| formula | symmetry | system | observed | method | remark | result |
|---|---|---|---|---|---|---|
| orthorhombic PtCd2O4 | Pbam | - | - | r²SCAN | - | formation energy -1.06 eV/atom |
| triclinic TeBr2 | P1 | - | - | DD-r2SCANH with spin-orbit coupling | - | theoretical band gap 1.70 eV |
| rhombohedral Fe2Mn3 | R-3m | - | - | r²SCAN | the magnetic order is undecided | magnetic moment 0.00 μB/atom |
| PuNi3-type Ir3Y | - | - | - | r²SCAN | - | formation energy -0.64 eV/atom |
| Mg2Rh3Si | Cmmm | - | - | r²SCAN | - | bulk modulus 161 GPa |
| orthorhombic K2Al2O7H6 | Aea2 | - | - | r²SCAN | - | shear modulus 16 GPa; Young's modulus 42 GPa |
| Co4Ga3Ge | R3 | - | - | r²SCAN | - | volume 12.2 Å³/atom |
| Sc2FeRh5B2 | P4/mbm | - | saturation moment per atom = 0.33 μB (ordered Ti3Co5B2 type, maximum measured value) | r²SCAN | - | magnetic moment 0.48 μB/atom |
| monoclinic MgSr2TeO6(20-1) slab | C2/m | - | - | r²SCAN | - | surface energy 1.42 J/m2 |
| KH2PO3S | Cm | - | volume = 14.40 Å³/atom (293 K, diffraction) | r²SCAN | - | volume 14.3 Å³/atom |
| orthorhombic Mo2V3B6 | Cmmm | non-spin-polarized | - | r²SCAN | - | volume 9.1 Å³/atom |
| orthorhombic NiFe4 | Fmmm | - | - | r²SCAN | - | density 8.13 g/cm³; energy above competing phases 36 meV/atom; cohesive energy 4.68 eV/atom; states at Fermi level 0.77 per eV per atom |
| orthorhombic Cu2GeSe2S(001) slab | Cmc2_1 | - | - | r²SCAN | may be polar | surface energy 0.34 J/m2 |
| monoclinic Fe4CaSrO7 | Cc | - | - | r2SCAN+U | - | density 4.36 g/cm³; energy above competing phases 34 meV/atom |
| hexagonal PbHf3C2 | P6_3/mmc | - | - | r²SCAN | - | shear modulus 105 GPa; Young's modulus 259 GPa |
| BiCuOS | P4/nmm | - | band gap = 1.07 eV (approximate) | HSE06 | - | theoretical least direct gap 1.55 eV |